First-principles data

Rh₂SiZn (P4/mmm); MACE-MPA-0 (machine-learned potential); elastic constant C44 77.95 GPa; Poisson's ratio νH in the Hill approximation 0.337; polycrystalline longitudinal elastic wave velocity vl 5.499 km/s; polycrystalline transverse sound velocity 2.728 km/s; Debye temperature from elastic wave velocities 385.1 K
BiO₂Rb (C2/c); PBEsol; density ρ 6.461 g/cc; unit-cell parameter a 8.031 angstrom; length of lattice vector b 8.418 angstrom; unit-cell edge length c 5.989 angstrom; average Rb-site bond length (6 nearest neighbors) 2.925 angstrom; vs measured: a = 8.062, b = 8.389, c = 5.981 Å (single crystal, single-crystal diffraction, on the paper's own axes)
C₃In₂N₆ (R3̄c); r2SCAN; static dielectric constant 8.9
K2NiF4-type Ca₂O₄Si (I4/mmm), ε_[110] = +1.6%, uniaxial; r2SCAN (remark: without LO-TO splitting); highest-frequency Γ mode without LO–TO splitting 723 cm-1
Ag₂HgOSiTe₃ (Cm); MACE-MPA-0 (machine-learned potential); bulk modulus 29 GPa
AgAu₂Sn (P4/mmm); PBEsol; average volume per atom 18.7 A^3/atom
AsGa₄NPSb (I4̄); TASK; harmonic average of the effective mass of holes over crystal directions 0.515 m0
GePb₃Se₄ (R3̄m); GFN1-xTB (tight binding); Hill shear modulus 44.14 GPa; aggregate Young's modulus Y (VRH) 115.1 GPa; elastic constant C11 158.6 GPa; elastic constant C12 53.10 GPa; elastic constant C13 85.62 GPa; elastic constant C33 114.2 GPa
MgYAlGe2 (P3m1); LDA; density of states within about 0.2 eV of the Fermi energy 0.172 states/eV per atom
ScPtAgIn (F-43m); LDA; enthalpy of formation -0.70 eV per atom
PtS (P4₂/mmc), external pressure of 3 GPa; HSE06; average volume per atom 18.2 A^3/atom; vs measured: PtS (P42/mmc) at ambient pressure: volume = 18.36 Å³/atom (diffraction)
Au₄Mg₃Zr (Im3̄m); r2SCAN; density of states within about 0.2 eV of the Fermi energy 0.563 states/eV per atom
AlCa₂Zn (Cmcm); HSE06; theoretical VBM–CBM gap 0.00 eV
AlN₄Sc₃ (R3̄m); PET-OMat-S (machine-learned potential); average volume per atom 10.8 A^3/atom
AgCu₂Ru₃ (P4/mmm); SG4; enthalpy of formation 0.50 eV per atom
B2AsSb (R3m); r2SCAN; Hill shear modulus 106.3 GPa; aggregate Young's modulus Y (VRH) 245.5 GPa; elastic constant C11 266.6 GPa; elastic constant C12 47.60 GPa; elastic constant C13 36.17 GPa
Mg₂Na₂PSb (P4mm); HSE06; theoretical direct band gap 1.486 eV
Al₂As₂In₃Sb₃ (R3m), external pressure of 1.5 GPa; TASK; theoretical direct band gap 0.378 eV
AuCo₂Fe₂Ti (Imm2); PBEsol (remark: doubtful); lowest zone-centre optic mode frequency (negative when imaginary) 132.7 cm-1
Cs2MoF5 (P4/mmm); PET-OMat-S (machine-learned potential) (remark: not the ground state); Hill shear modulus 9.90 GPa; aggregate Young's modulus Y (VRH) 25.39 GPa; elastic constant C11 28.55 GPa; elastic constant C12 5.91 GPa; elastic constant C13 8.67 GPa; elastic constant C33 98.32 GPa
Ru2Pt3 (R-3m); PBEsol; density of states within about 0.2 eV of the Fermi energy 1.032 states/eV per atom; Hill shear modulus 120.8 GPa; aggregate Young's modulus Y (VRH) 320.1 GPa; elastic constant C11 546.7 GPa; elastic constant C12 218.3 GPa; elastic constant C13 185.4 GPa
In₂S₃SnTe₂ (P1); HSE06; harmonic average of the effective mass of holes over crystal directions 0.629 m0
Sb₂Se₂Te (R3̄m), ε_[112̄0] = -3%, uniaxial; rVV10; average volume per atom 29.7 A^3/atom; vs measured: unstrained Sb2Se2Te (R3m): volume = 28.79 Å³/atom (diffraction)
Cd2STe (R-3m), at 2 GPa; TASK; density of states within about 0.2 eV of the Fermi energy 0.148 states/eV per atom
Al₃CuLa (Fmm2); optB88-vdW; density of states within about 0.4 eV of the Fermi energy 0.312 states/eV per atom
AlGa₅Sb₆ (P3m1); PBEsol; average volume per atom 28.6 A^3/atom
RbAgHfF6 (P312); HSE06; bulk modulus 19 GPa
BeSb₂Si (I4̄2d); PBEsol; electron band mass 0.29 m0
Ca₃O₈Sn₂Sr (Pm); PBEsol+D3(BJ); average volume per atom 13.1 A^3/atom
spinel CdIn₂O₄ (Fd3̄m); PBEsol; lowest zone-centre optic mode frequency (negative when imaginary) 82.33 cm-1; birefringence Δn (ne − no) 0.000
InSSb₃Se₄Te (Cm); optB88-vdW (remark: doubtful); harmonic average of the effective mass of holes over crystal directions 0.322 m0
RhRuZr₄ (P4/mmm); PBEsol; lowest zone-centre optic mode frequency (negative when imaginary) 71.43 cm-1; e-ph resistivity at 300 K (I ∥ ab) 21.28 μΩ-cm; c-axis resistivity due to electron-phonon scattering at 300 K 50.42 μΩ-cm; electron-phonon coupling strength λ 0.374; 300 K electron mean free path 5.744 nm